crystal  symmetry  case  functional  remark  result  observed
SnSiO4  Cmmm  -  DFT (PBE)  -  calculated band gap 2.17 eV  -
rock-salt lanthanum monotelluride  -  under biaxial strain of -4.5% in the (111) plane, other dimensions fixed  DFT (PBEsol)  -  lowest optical phonon frequency at Γ (imaginary shown as negative) 180.6 cm-1; phonon contribution to the basal-plane electrical resistivity at 300 K 16.13 micro-ohm cm; phonon resistivity ρph parallel to c at T = 300 K 16.01 micro-ohm cm; electron-phonon mass enhancement parameter λ 0.319; mean free path of electrons at 300 K 8.573 nm  unstrained LaTe (NaCl type, Fm-3m): resistivity = 50 μΩ cm
AlTa  P-3m1  -  DFT (PBEsol)  -  lowest optical phonon frequency at Γ (imaginary shown as negative) -37.77 cm-1  -
tantalum phosphide  P-6m2  keeping the MoP lattice  DFT (LDA)  -  resistivity–mean free path product in the basal plane 45.50 10⁻¹⁶ Ω m²; ρλ along the c-axis 28.58 10⁻¹⁶ Ω m²  -
wurtzite cadmium selenide  -  -  Stillinger-Weber (force field)  -  energy relative to zinc blende 0.00 meV per atom  -
AlInP2  P-4m2  under biaxial strain of +0.8% in the (100) plane  PBE+D3(BJ)  -  electron effective mass m* 0.32 m₀  -
ZrRuSb  F-43m  -  PET-OMAD-S (machine-learned potential)  -  Hill shear modulus 24.72 GPa; VRH Young's modulus 69.77 GPa; C11 180.3 GPa; C12 106.2 GPa; C44 18.75 GPa; νH 0.411  -
HfZrCN  P3m1  -  DFT (PBEsol)  -  electrical resistivity at 300 K 26.4 micro-ohm cm  -
beta-tin germanium  -  -  DFT (PBEsol)  -  theoretical density 6.576 g/cm3; average distance from each atom to its closest neighbor 2.656 Å; unit-cell parameter a 5.125 Å; cell length c 2.793 Å; minimum pair distance r_min around Ge sites 2.656 Å  Ge (diamond type, Fd-3m): density = 5.35 g/cm³
zinc sulphate  I-4  -  DFT (PBEsol)  -  theoretical density 2.948 g/cm3; average distance from each atom to its closest neighbor 1.560 Å; unit-cell parameter a 4.927 Å; cell length c 7.493 Å; mean bond length between the Zn site and its 4 nearest neighbours 1.939 Å  ZnSO4 (zinkosite, Pnma): density = 3.883 g/cm³ (298 K)
tetragonal PTO  P4mm  under 5 GPa pressure  PET-OMAD-S (machine-learned potential)  -  cell volume per atom 11.9 Å3/atom  PbTiO3 (P4mm) at ambient pressure: volume = 12.63 Å³/atom (diffraction)
CaC2-type strontium dicarbide  -  -  DFT (PBE)  -  calculated band gap 1.66 eV  -
Li8TeS3  Pm-3m  -  PET-OMAD-S (machine-learned potential)  -  bulk elastic modulus 35 GPa  -
B1 scandium mononitride  -  under biaxial strain of +2.25% in the (001) plane  WC  -  calculated band gap 0.00 eV  unstrained ScN (Fm-3m): band gap = 0.9 eV
cesium hexachlorotitanate  Fm-3m  under biaxial strain of +1.6% in the (001) plane  DFT (PBEsol)  without LO-TO splitting  maximum zone-center phonon frequency (no LO-TO splitting) 331 cm-1  -
La2O2Se  P-3m1  -  DFT (PBEsol)  -  lowest optical phonon frequency at Γ (imaginary shown as negative) 104.6 cm-1; average lattice thermal conductivity at 300 K 10.43 W m-1 K-1; phonon thermal conductivity perpendicular to the c-axis at 300 K 11.05 W m-1 K-1; c-axis component of the lattice thermal conductivity tensor at 300 K 9.175 W m-1 K-1; isotropic average of the lattice thermal conductivity tensor at 300 K in the absence of isotopic disorder 10.64 W m-1 K-1  -